DFT results

crystal, space group, case, theory, remark, result, expt.
AlInN2, Pna21, -, a search for surface states (r2SCAN), may differ on a face or cut of like energy, calculated band gap narrowing due to unoccupied surface states 0.22 eV; calculated extent of occupied surface states into the band gap 0.46 eV; calculated total in-gap energy width of surface states 0.68 eV, -
GdCuO3, R-3c, -, r2SCAN+U+rVV10, -, volume 11 Å³/atom, -
TaGe2, Cmcm, -, "a learned potential, on a structure that the potential relaxed and DFT didn't", -, "V_MLIP (MLIP-relaxed geometry, not DFT-relaxed) 16.47 Å³/atom; MLIP formation energy (MLIP-relaxed structure, no DFT relaxation) -0.062 eV atom⁻¹; MLP-predicted formation energy with respect to competing phases for a structure relaxed by the MLP only, without DFT 220 meV per atom", TaGe2 (P6222): volume 15.79 Å³/atom (diffraction)
LiRbO (001) surface, Pnma, -, r2SCAN, -, ionisation potential from a semi-local functional 1.96 eV; semilocal electron affinity χ = E_vac − EC -1.00 eV, -
CdCu4Tb (110) surface, F-43m, -, r2SCAN, -, work function φ 4.2 eV, -
AlNi2B2, Cmmm, "V_Al[0] center, Al-rich", r2SCAN, -, energy of formation 0.8 eV, -
VBeLiO4, I-4, -, r2SCANh, -, magnetic moment per atom 0.0 μ_B/atom, -
Rb3Sc8S12, P-3m1, (01-11) surface, r2SCAN, -, surface energy σ 0.5 J/m², -
TiBaN2, P4/nmm, -, G0W0 from r2SCAN, -, calculated Eg^QP (G₀W₀) 1.85 eV, -
Al12MgBa7KSbO24, R3m, -, r2SCANh, -, calculated Eg (direct) 1.96 eV; volumetric mass density 3.44 g/cm³; energy relative to competing phases 42 meV per atom, -
Sr4HfTi3O12, I41/a, -, HSE06, -, volumetric mass density 5.85 g/cm³; energy relative to competing phases 12 meV per atom, -
W2N3, P63/mcm, -, r2SCAN, -, volume 11 Å³/atom, -
Ta2TiMgN4 (01-13) surface, P-3m1, -, r2SCAN, -, work function φ 3.3 eV, -
Ag2BaGeS4, I-42m, -, DD-r2SCANH with spin-orbit coupling, -, DD-r2SCANH minimum direct gap minus fundamental gap 0.43 eV, -
InAlO3, Pnma, -, G0W0 with spin-orbit coupling, -, calculated bandgap energy 4.8 eV, -
CdCuNaGeS4, I-4, -, HSE06+D3, -, calculated Eg (direct) 2.53 eV; bandgap calculated with spin–orbit coupling (SOC) 2.52 eV; volumetric mass density 3.92 g/cm³; energy relative to competing phases 12 meV per atom, -